1. TiPt6Si2 in P-6, hexagonal, -3% biaxial strain in the (0001) plane: PET-OMat-S (machine-learned potential) mean atomic volume 15.1 Å³ per atom
2. wurtzite Si0.5Ge0.5: revPBE mean atomic volume 22.4 Å³ per atom
3. Cu2NiCo in P3m1, trigonal: EAM (force field) mean atomic volume 11.5 Å³ per atom
4. Mo4NbEr in F-43m, cubic, -1% uniaxial strain along [110]: SevenNet-l3i5 (machine-learned potential) mean atomic volume 18.1 Å³ per atom
5. Ti5HfC3N3 in Cm, monoclinic, +3.6% biaxial strain in the (100) plane: PET-MAD-S 1.6 (machine-learned potential) mean atomic volume 10.8 Å³ per atom
6. Co2Mn2ZrCa in Imm2, orthorhombic: r²SCAN (remark: doubtful: it relaxed to a cell whose proportions differ from the given one's by over 8%) mean atomic volume 16.4 Å³ per atom
7. ordered Cd0.5Zn0.5S0.5Se0.5 in P3m1, trigonal, +1% biaxial strain in the (0001) plane: LDA mean atomic volume 22.9 Å³ per atom
8. AlNb4Te8 in F-43m, cubic, -3% biaxial strain in the (111) plane: PET-OMAD-S (machine-learned potential) mean atomic volume 25.3 Å³ per atom
9. Bi2Ga6FeTm2 in P4/mmm, tetragonal: PBE mean atomic volume 21.0 Å³ per atom
10. ZrSiO4 in Cmmm: PBEsol mean atomic volume 10.3 Å³ per atom [experimental value: ZrSiO4 (I41/amd): volume 10.97 Å³/atom (diffraction)]
11. InPO3 in R3m, rhombohedral: LDA mean atomic volume 11.4 Å³ per atom
12. SiGe11 in P3m1, trigonal: PBE mean atomic volume 23.6 Å³ per atom
13. ScGe2SbTe5 in P3m1, trigonal, +1% biaxial strain in the (0001) plane: LDA mean atomic volume 27.9 Å³ per atom
14. Ga4P3N in Cm, +2.4% biaxial strain in the (010) plane: rSCAN mean atomic volume 18.7 Å³ per atom
15. WTi2VO8 in Pmmm: SevenNet-0 (machine-learned potential) (remark: doubtful: it relaxed to a cell whose proportions differ from the given one's by over 8%) mean atomic volume 11.1 Å³ per atom
16. Na2AsF in P-6m2, hexagonal, at 5 GPa: PBEsol mean atomic volume 17.6 Å³ per atom